{"formula": "PtSSe", "sg": "P63mc", "xc": "optB88-vdW", "mean atomic volume [A^3/atom]": 20.3}
{"formula": "FeCo2Pt4", "sg": "R-3m, No. 166", "xc": "EAM (force field)", "mean atomic volume [A^3/atom]": 13.2}
{"formula": "Mn2Ir4HgGe", "sg": "R-3m, No. 166", "case": "+3% biaxial strain parallel to (0001)", "xc": "PET-OMat-S (machine-learned potential)", "mean atomic volume [A^3/atom]": 15.5}
{"formula": "Mg4Al6O12S", "sg": "I-43m, No. 217", "xc": "AM05", "mean atomic volume [A^3/atom]": 14.0}
{"formula": "CaCdSi2O6", "sg": "C2/c, No. 15", "xc": "r²SCAN+rVV10", "mean atomic volume [A^3/atom]": 12.0}
{"formula": "LiMnO2", "sg": "P-1", "xc": "MACE-MPA-0 (machine-learned potential)", "mean atomic volume [A^3/atom]": 9.8, "measured": "LiMnO2 (Pmmn): volume = 9.23 Å³/atom (diffraction)"}
{"formula": "Sn5Pb4Si", "sg": "R3m, No. 160", "xc": "AM05", "mean atomic volume [A^3/atom]": 36.5}
{"formula": "orthorhombic tridymite (SiO2)", "sg": "C2221", "case": "-2% biaxial strain in the (001) plane", "xc": "Tersoff (force field)", "mean atomic volume [A^3/atom]": 15.4, "measured": "unstrained SiO2 (C2221): volume = 15.08 Å³/atom (diffraction)"}
{"formula": "rutile stannic oxide", "sg": "P4_2/mnm, No. 136", "case": "+1.5% [001] uniaxial strain", "xc": "DFT-PBEsol", "mean atomic volume [A^3/atom]": 12.2, "measured": "unstrained SnO2 (P42/mnm): volume = 11.91 Å³/atom (diffraction)"}
{"formula": "hafnium(IV) selenide", "sg": "Pa-3, No. 205", "xc": "rev-vdW-DF2", "mean atomic volume [A^3/atom]": 23.6}
{"formula": "zinc blende cadmium(II) sulfide", "sg": "F-43m, No. 216", "xc": "DFT-r2SCAN", "mean atomic volume [A^3/atom]": 25.5, "measured": "volume = 24.81 Å³/atom (diffraction)"}
{"formula": "RbScNiN2", "sg": "P-4m2, No. 115", "xc": "MACE-MPA-0 (machine-learned potential)", "mean atomic volume [A^3/atom]": 18.9}
{"formula": "Hf2PtS2Se4", "sg": "P3m1, No. 156", "xc": "rev-vdW-DF2", "mean atomic volume [A^3/atom]": 22.7}
{"formula": "GaAs", "sg": "P63/mmc", "xc": "r²SCAN+D3(BJ)", "mean atomic volume [A^3/atom]": 18.8, "measured": "GaAs (F-43m): volume = 22.59 Å³/atom (diffraction)"}
{"formula": "HfTa3Si4", "sg": "Pmm2", "xc": "DFT (LDA)", "mean atomic volume [A^3/atom]": 15.6}
{"formula": "BaSrSn", "sg": "Imm2", "xc": "DFT-PBE", "mean atomic volume [A^3/atom]": 42.8}
{"formula": "Mg2ZnO3", "sg": "C2/m, No. 12", "case": "-2% biaxial strain parallel to (010)", "xc": "DFT-PBEsol", "mean atomic volume [A^3/atom]": 9.3}
{"formula": "B8N7As", "sg": "Fmm2, No. 42", "xc": "DFT (LDA)", "mean atomic volume [A^3/atom]": 9.7}
{"formula": "InGaN2", "sg": "Cm, No. 8", "xc": "PET-OMat-S (machine-learned potential)", "mean atomic volume [A^3/atom]": 13.8}
{"formula": "α-gallia", "case": "+1% biaxial strain parallel to (0001)", "xc": "GFN1-xTB (tight binding)", "mean atomic volume [A^3/atom]": 10.6, "measured": "unstrained Ga2O3 (C2/m): volume = 10.44 Å³/atom (273 K, diffraction)"}
{"formula": "TaVO5", "sg": "Pm, No. 6", "case": "at 4.5 GPa", "xc": "DFT-PBE", "mean atomic volume [A^3/atom]": 12.2, "measured": "TaVO5 (Pnma) at ambient pressure: volume = 16.19 Å³/atom (diffraction)"}
{"formula": "monoclinic zirconium oxide", "case": "-1.5% biaxial strain parallel to (010)", "xc": "DFT-PBE", "mean atomic volume [A^3/atom]": 11.8, "measured": "unstrained ZrO2 (P21/c): volume = 11.73 Å³/atom (298 K, diffraction)"}
{"formula": "Mg2ZrTiO6", "sg": "I4mm, No. 107", "case": "at 5 GPa", "xc": "SevenNet-0 (machine-learned potential)", "mean atomic volume [A^3/atom]": 13.1}
{"formula": "Ba2InVO6", "sg": "P4/mmm, No. 123", "xc": "PET-OMAD-S (machine-learned potential)", "mean atomic volume [A^3/atom]": 13.5}